DFT results

LDA predicts that AsBaBiSb in Cm has a highest Γ-point phonon frequency of the simulation cell of 191.2 cm⁻¹.

r2SCAN gives PbTe3 in P4/mmm (using the SnTe3 cell parameters) an average distance from each atom to its closest neighbor of 3.166 Å and an avg. NN distance at the Pb site (6 neighbors) of 3.186 Å.

HSE06 predicts that GaNbNi2 in Immm has a calculated Eg of 0.00 eV. In the lab, GaNbNi2 (Fm-3m) shows a band gap of 0 eV (a metal, no gap).

r2SCAN predicts that BiIn2Pt4SbTi4 in I-4 (uniaxial strain ε = +3% along [110]) (remark: doubtful) has a static dielectric constant κ of 26.7.

r2SCAN gives Al2PtSc6 in P-62m (using the Hf6PtAl2 cell parameters) a frequency of the lowest Γ-point optical mode (negative values denote imaginary frequencies) of 89.28 cm⁻¹.

r2SCAN gives PbSn4Te5 in R-3m (remark: doubtful) a directionally averaged hole effective mass (harmonic mean) of 0.045 m0.

PBEsol predicts that Y4Co4InGa in C2/m has a cell volume per atom of 18.3 A^3/atom.

r2SCAN+D3(BJ) predicts that ordered YInSe2.5S0.5 in Cm (uniaxial strain ∥ [001]: -4.5%, transverse dimensions constant) (remark: without LO-TO splitting) has a highest Γ-point phonon frequency of 306 cm⁻¹.

MS-PBEl gives ordered Mg0.4Cd0.2Zn0.4Se in I-4m2 a directionally averaged hole effective mass (harmonic mean) of 0.400 m0.

HSE06 gives ordered GaP0.25As0.5Sb0.25 in I-4 (uniaxial strain ∥ [110]: -3%, transverse dimensions constant) a frequency of the lowest Γ-point optical mode (negative values denote imaginary frequencies) of 76.41 cm⁻¹.

HISS gives CuHfTiZn in P4mm a DOS near EF (about ±0.2 eV) of 0.239 states/eV per atom and an average vF of 6.539 10⁵ m/s.

LDA gives hydrogen fluoride (HF) in Cmc21 (at 1 GPa) (remark: doubtful; without LO-TO splitting) a highest Γ-point phonon frequency of 2463 cm⁻¹.

HSE06 predicts that N2TeZr2 in P63/mmc (ε_biax = -2% in the (0001) plane) has a DOS near EF (about ±0.2 eV) of 0.075 states/eV per atom, an E_strained − E_unstrained of 12.86 meV/atom and a mean biaxial stress (tension positive) of -6.547 GPa.

HSEsol predicts that Cs2H9RbZn3 in R-3m has a cell volume per atom of 13.9 A^3/atom.

r2SCAN predicts that Nb6Cu3Ag in Amm2 (-1.5% biaxial strain in the (010) plane) has a longest Ag–neighbour distance in the first coordination sphere of 3.313 Å and an εzz (z normal to the (010) plane) of 1.274 %.

PBEsol gives CaSn2S3 in P-3m1 a compression modulus of 61 GPa.

r2SCAN predicts that ScIn3O6 in Pmn21 has a cell volume per atom of 11.5 A^3/atom.

GLLB-SC predicts that zinc-blende beryllium selenide in F-43m (ε_biax = -0.8% in the (110) plane) has a calculated Eg of 4.11 eV. Measurements on unstrained BeSe (F-43m) find a band gap of 4.2 eV.

r2SCAN+SOC gives AsBiLu4PSb in P2/m a DOS near EF (about ±0.2 eV) of 0.151 states/eV per atom.

PBEsol gives full-Heusler AlFe2Nb (ε_biax = -2% in the (110) plane) (remark: without LO-TO splitting) a highest Γ-point phonon frequency of 373 cm⁻¹.

HSE06 gives ordered K0.5Na0.5TaO3 in Fm-3m (ε_biax = -3% in the (001) plane) a calculated Eg of 3.71 eV.

r2SCAN gives ordered In0.5Al0.5As0.5Sb0.5 in P2221 a cell volume per atom of 28.7 A^3/atom.

vdW-DF3-opt2 predicts that ordered Cd0.6Hg0.4Se in R3m (ε_biax = +1% in the (10-10) plane) has a frequency of the lowest Γ-point optical mode (negative values denote imaginary frequencies) of 16.75 cm⁻¹.

r2SCAN gives ordered ScSe0.5S0.5 in R-3m a (ρλ)_ab of 14.14 10⁻¹⁶ Ω m², a ρλ along the c-axis of 34.85 10⁻¹⁶ Ω m² and an E − E(R3m) of 1.10 meV/atom.